DFT results

[r²SCAN] Fe3Rh4Si (iron rhodium silicide) (I4/mmm, tetragonal), (114) face: surface energy σ = 1.91 J/m^2
[r²SCAN] Cd2Si2Sb3P (C2), (110) surface (remark: may be polar): surface energy σ = 0.60 J/m^2
[r²SCAN] CuHg2GaSe4 (I-42m): G-modulus = 20 GPa, tensile modulus = 54 GPa
[r²SCAN+rVV10] NaInTe2 (sodium indium telluride) (R-3m, rhombohedral): volume = 29.7 Å³/atom; vs experimental value: NaInTe2 (I4/mcm): volume = 31.53 Å³/atom (diffraction)
[r²SCAN] ScZr5N4 (scandium zirconium nitride) (C2/m, monoclinic): K_0 = 179 GPa
[r²SCAN] intermetallic MgAg6Al3 (P2_1/m, monoclinic), (31-1) face: WF = 4.50 eV
[r²SCAN] U2CoAl4Ge2 (uranium cobalt aluminum germanide) (I4/mmm, tetragonal): net magnetic moment μ = 0.00 μB per atom
[r²SCAN+rVV10] K2ZnI4 (potassium zinc iodide) (P2_1/m, monoclinic): enthalpy of formation = -1.26 eV/atom
[r²SCAN] Hf3ZrN (hafnium zirconium nitride) (Cm, monoclinic): calculated density = 11.31 g/cm³, energy above the lowest-energy combination of other phases = 39 meV per atom, cohesive energy = 6.72 eV/atom, DOS(E_F) = 0.30 per eV per atom
[r²SCAN] C49 TiSi2, dilute Ir solute: Ir solution enthalpy = -0.54 eV, solution energy of Ir at the solubility limit = 1.15 eV, V(cell with one Ir solute) − V(pristine cell) = 2.6 Å^3
[r²SCAN] Ba2Pt3 (Cmce): K_0 = 77 GPa
[r²SCAN] intermetallic Ti2Co7 (Fmmm, orthorhombic), (133) face: surface energy σ = 2.38 J/m^2
[r²SCAN] Ti3TaGa2N2 (titanium tantalum gallium nitride) (P3m1, trigonal): K_0 = 186 GPa
[r²SCAN] intermetallic Ni2Pd (Immm, orthorhombic): calculated density = 10.20 g/cm³, energy above the lowest-energy combination of other phases = 55 meV per atom, cohesive energy = 4.42 eV/atom, DOS(E_F) = 1.31 per eV per atom
[r²SCAN+rVV10] Cd4SeS3 (Pmn2_1, orthorhombic), Cu at an interstitial site (remark: may include the filling of a band): binding energy E_b of one inserted Cu atom = -1.96 eV
[GGA-PBEsol] Fe3GaSi2 (iron gallium silicide) (P-3m1, trigonal): enthalpy of formation = -0.45 eV/atom
[a hydrogen-like model (on r²SCAN+rVV10's band mass)] Ag2In2Te3Se (C2, monoclinic), F at an interstitial site (remark: a hydrogen-like estimate): acceptor level position above E_v = 0.05 eV, depth ΔE of the deepest defect level from the closer of E_c and E_v = 0.05 eV
[r²SCAN] intermetallic SrCu2Al9 (I4_1/amd, tetragonal): v_F (rms) = 5.84 10⁵ m/s, plasma frequency ω_p along a = 3.75 eV, plasma frequency along the b axis = 3.75 eV, plasma frequency along the c axis = 5.51 eV
[r²SCAN] intermetallic Ta2WBe2 (P4/mbm, tetragonal): net magnetic moment μ = 0.00 μB per atom
[r²SCAN] Mg2Ir5GeB2 (P4/mbm, tetragonal): electron mean free path–resistivity product λρ_0 = 27.4 10⁻¹⁶ Ω m², (ρλ)_min (best transport axis) = 16.9 10⁻¹⁶ Ω m², ρ_0λ along the worst transport axis = 39.7 10⁻¹⁶ Ω m², transport spin polarization (negative if minority spins dominate) = 0.00 %
[r²SCAN] intermetallic Pd3Hg (I4/mmm, tetragonal): K_0 = 156 GPa
[r²SCAN] CsPrZnTe3 (cesium praseodymium zinc telluride) (Cmcm, orthorhombic): enthalpy of formation = -1.32 eV/atom
[HSE] ZrSnO4 (zirconium tin oxide) (P2/c, monoclinic): calculated minimum vertical gap between the valence and conduction bands = 5.47 eV, calculated density = 6.25 g/cm³, energy above the lowest-energy combination of other phases = 37 meV per atom
[HSEsol] Cs8Sm8TiGe7Se32 (P1, triclinic): calculated density = 5.12 g/cm³, energy above the lowest-energy combination of other phases = 3 meV per atom